First-principles data

Al8 As1 P7 [P3m1]
functional: r2SCAN
remark: without LO-TO splitting
maximum zone-center phonon frequency (no LO-TO splitting): 487 1/cm

Al3 Pd2 Y1 [P6/mmm], +3% biaxial strain in the (10-10) plane
functional: HSE06
computed band gap Eg: 0.00 eV

Al1 F4 In3 O4 [P3m1]
functional: PBEsol
ε∞ (isotropic average): 3.252
mean long-wavelength refractive index: 1.804

L12-ordered Pt₃Cu
functional: r²SCAN+SOC
computed band gap Eg: 0.00 eV

Be1 Se1 Te2 Zn2 [P6₃mc], on the lattice of BeZn2STe2
functional: PBEsol
computed band gap Eg: 0.92 eV

CMo2 [P-3m1]
functional: r²SCAN+rVV10
mean density of states in a window of roughly ±0.2 eV centred on EF: 0.462 states/eV per atom
mean Fermi speed: 6.562 10⁵ m/s

Al2 S1 Se1 [Pmn2₁]
functional: HSE06
computed band gap Eg: 2.46 eV

S5 Se1 Sn7 Te1 [R3m]
functional: PBEsol
Hill-averaged shear modulus GH: 31.94 GPa
Hill-averaged Young's modulus: 80.94 GPa
elastic tensor component C11: 99.55 GPa
elastic tensor component C12: 31.45 GPa
elastic tensor component C13: 44.92 GPa
elastic tensor component C33: 79.67 GPa

Al2 Ba1 Bi2 O7 [R32], -0.75% biaxial strain in the (0001) plane
functional: PBEsol
total energy per atom referenced to zero strain: 0.832 meV/atom
avg. in-plane stress (+ = tension): -1.017 GPa

Zn2SnPbSb4 [I-4]
functional: HISS
remark: doubtful
computed band gap Eg: 0.31 eV

hexagonal CsVCl₃ [P6₃/mmc]
functional: LDA
remark: not the ground state
atomic volume: 24.0 Å^3/atom
expt.: volume = 26.79 Å³/atom (diffraction)

LiVCoAl [F-43m]
functional: HSE06
computed band gap Eg: 0.94 eV

AgScZr2 [P4mm]
functional: PBEsol
atomic volume: 20.8 Å^3/atom

La2 P1 [I4₁/amd]
functional: HSE06
lowest Γ-point phonon frequency excluding acoustic modes (imaginary reported as negative): 70.85 1/cm

Sc2 Si1 Te1 [R3̄m], +1% biaxial strain in the (10-10) plane
functional: r2SCAN
atomic volume: 23.5 Å^3/atom

InAu2AsS4 [P1]
functional: PET-OMat-S+D3(BJ) (machine-learned potential)
K0: 21 GPa

Al3 Cu1 Ga1 In1 Se8 [R3m]
functional: r²SCAN+D3(BJ)
remark: doubtful: it includes the strain energy of another functional's geometry
formation energy: -0.78 eV/atom

SrHOI [P63mc], -3% biaxial strain in the (0001) plane, other dimensions held
functional: r2SCAN
lowest Γ-point phonon frequency excluding acoustic modes (imaginary reported as negative): 33.27 1/cm
ε∞ (isotropic average): 3.385
mean long-wavelength refractive index: 1.840
optical anisotropy Δn (ne − no): -0.012

In1 Ti2 W1 [P4/mmm], +3% uniaxial strain along [110], other dimensions held
functional: r2SCAN
average nearest-neighbor distance ⟨dNN⟩: 2.779 angstrom
distance from indium to the closest atom in its first coordination shell: 2.937 angstrom
distance from In to its farthest first-shell neighbor: 3.342 angstrom

SrRh2As2 [I4/mmm], +2.4% uniaxial strain along [001]
functional: PBEsol
remark: without LO-TO splitting
maximum zone-center phonon frequency (no LO-TO splitting): 255 1/cm

LiCa2AgCl6 [R3]
functional: PBEsol
remark: without LO-TO splitting
maximum zone-center phonon frequency (no LO-TO splitting): 254 1/cm

Sn5Ge2Si3 [R3m]
functional: MS1
remark: doubtful: it includes the strain energy of another functional's geometry
formation energy: 0.21 eV/atom

Cu2 Ga1 S4 Sc1 [I4̄]
functional: MACE-MPA-0 (machine-learned potential)
elastic tensor component C44: 26.30 GPa
VRH Poisson's ratio: 0.369
polycrystalline P-wave velocity: 4.988 km s⁻¹
polycrystalline transverse sound velocity: 2.270 km s⁻¹
ΘD (elastic): 279.2 K

N3 Ru1 Ta1 V1 [P3]
functional: PBEsol
formation energy: -0.62 eV/atom

As2 Ba1 Nb1 Ni1 [I4̄m2]
functional: PBEsol
intrinsic resistivity at 300 K: 106.7 micro-ohm cm

Hf1 O6 Pt1 Sr2 [C2/m]
functional: r²SCAN+D3(BJ)-ATM
remark: doubtful
hole effective mass mh* harmonically averaged over directions: 2.996 m₀

Al1 O6 Ru1 Sr2 [Fm3̄m], +1.5% biaxial strain in the (001) plane, other dimensions held
functional: HSE06
remark: not the ground state
computed band gap Eg: 1.84 eV

TiTeSe2S2 [P-1], +3.6% biaxial strain in the (100) plane
functional: rVV10
computed direct band gap: 0.271 eV

Ta2Ir [I4/mcm]
functional: PET-OMat-S (machine-learned potential)
formation energy: -0.43 eV/atom

BiSbSSe2 [P3m1]
functional: optPBE-vdW
K0: 28 GPa

YNi2Al3 [P6/mmm]
functional: HSE06
lowest Γ-point phonon frequency excluding acoustic modes (imaginary reported as negative): 133.7 1/cm

CuAl2-type CuIn₂
functional: HSE06
lowest Γ-point phonon frequency excluding acoustic modes (imaginary reported as negative): 68.47 1/cm